Simulation summary

With PW91, we obtain for monoclinic CuGaW₂O₈ (P2, monoclinic) (remark: doubtful: it includes the strain energy of another functional's geometry) a formation energy per atom of -1.87 eV/atom.
Calculations on a neutral In vacancy defect (VIn) (site 2 of 2) in triclinic In₂Al₂BAs₅ (P1, triclinic) (30-atom cell, from the pure elements) with DFT-PBE (remark: doubtful: it includes the strain energy of another functional's geometry) yield an E_f of 2.26 eV.
Calculations on a (11-20)-oriented hexagonal PdNi surface (P-6m2, hexagonal) (5.3 Å film) with DFT-PBEsol yield a work function φ of 4.81 eV.
Calculations on the (100) surface of Nb2AsP (Imm2) (6.7 Å film) with DFT (LDA) yield a work function φ of 4.82 eV.
Calculations on monoclinic ordered Ga₀.₅Al₀.₅N (Cm, monoclinic) with PBE+D3 (remark: doubtful: it includes the strain energy of another functional's geometry) yield a formation energy per atom of -1.04 eV/atom.
With MACE-MPA-0 (machine-learned potential), we obtain for a (11-20)-oriented trigonal EuZn₂P₂ surface (P-3m1, trigonal) (8.0 Å film) an E_surf of 0.82 J/m2.
Calculations on an As-for-S substitution (AsS) (site 2 of 3) in wurtz-stannite Li₂CdSnS₄ (1 in 16) with DFT-PBE yield a M_tot per cell of 1 μ_B and a maximum atom-resolved spin moment of 0.290 μ_B.
Calculations on the (100) surface of LiCoAs (P4/nmm) (7.5 Å film) with MACE-MPA-0 (machine-learned potential) yield an E_surf of 1.06 J/m2.
Calculations on a (10-10)-oriented trigonal ZrTa₂C₃ surface (P-3m1, trigonal) (8.4 Å film) with WC (remark: doubtful: it includes the strain energy of another functional's geometry) yield an E_surf of 3.94 J/m2.
With r2SCAN+D3(BJ), we obtain for rhombohedral Hf₁₂AsS₂₀Se₃ (R3, rhombohedral) a calculated largest energy gap near the Fermi level of 0.691 eV and a calculated electronic gap between occupied and empty levels of 0.096 eV.
Calculations on a (11-20)-oriented trigonal Si₃GeSn₂ surface (P3m1, trigonal) (8.2 Å film, hydrogen-capped) with DFT-r2SCAN yield an electron affinity of 3.43 eV.
With DFT-PBE, we obtain for a neutral S vacancy defect (VS) (site 1 of 3) in 6H-ZnS (P6₃mc, hexagonal) (36-atom cell, S-rich) an E_f of 3.52 eV.
Calculations on a N-for-O substitution (NO) (next to 4 La) in La₂Hf₂O₇ pyrochlore (1 in 28) with DFT-PBE yield a lattice constant a of 10.84 Å, an average distance from the dopant site to its 4 nearest neighbors of 2.357 Å and a ΔV_atom/V_atom of 0.277 %.
Calculations on neutral La on the Nb site (LaNb) (site 2 of 2) in monoclinic LaYNb₂O₈ (C2, monoclinic) (24-atom cell, from the pure elements) with PET-OMat-S (machine-learned potential) yield an E_f of 3.19 eV.
Measurements on GeS (orthorhombic (GeS-type, Pnma)) find an ionisation energy of 5.7 eV (photoemission). Calculations on the (11-20) surface of GeS (R3m) (11.3 Å film) with DFT-PBEsol yield a valence band maximum below the vacuum level of 4.84 eV.
With optB88-vdW, we obtain for a (11-20)-oriented hexagonal SrLa surface (P-6m2, hexagonal) (15.4 Å film) a work function φ of 1.35 eV.
With GFN1-xTB (tight binding), we obtain for TiSi4C5 (R3m) a V/N of 11.3 Å³ per atom.
Calculations on tetragonal LaB₂C₂ (P4/mbm, tetragonal) with PET-MAD-S 1.6 (machine-learned potential) yield a K_0 of 136 GPa.
With DFT-HSE06, we obtain for rhombohedral ordered Ba₀.₅Sr₀.₅TiO₃ (R3m, rhombohedral) (remark: doubtful: it includes the strain energy of another functional's geometry) an enthalpy of mixing ΔH_mix from the R3m end members BaTiO₃ and SrTiO₃ of 8.408 meV atom⁻¹.
Calculations on a sheet of monoclinic BiSbTe₃ (P2₁/m, monoclinic) (1 layer) with HSE06@PBE yield a valence band maximum below the vacuum level of 5.30 eV.
With DFT-PBEsol, we obtain for the (11-20) surface of AlB2-type VB2 (P6/mmm) (7.5 Å film) a density of states within about 0.2 eV of the Fermi energy of 0.356 states/eV per atom.
With rVV10, we obtain for trigonal Ge₂SbGaTe₄Se (P3m1, trigonal) (remark: doubtful: the cell and its end members may not have kept one structure) an enthalpy of mixing ΔH_mix from the P3m1 end members Ge₂SbGaTe₅ and Ge₂SbGaSe₅ of 7.344 meV atom⁻¹.
With DFT-PBE, we obtain for a Zn-for-Ga substitution (ZnGa) in trigonal GaP (P3m1, trigonal) (under +0.75% of biaxial strain in the (0001) plane, 1 in 18) a lattice constant a of 3.909 Å, a length of lattice vector c of 6.370 Å, an average distance from the dopant site to its 4 nearest neighbors of 2.382 Å and a ΔV_atom/V_atom of -0.063 %.
With DFT-PBE, we obtain for a neutral Hf vacancy defect (VHf) in orthorhombic HfPdSi (Pnma, orthorhombic) (24-atom cell, from the pure elements) an E_f of 3.83 eV.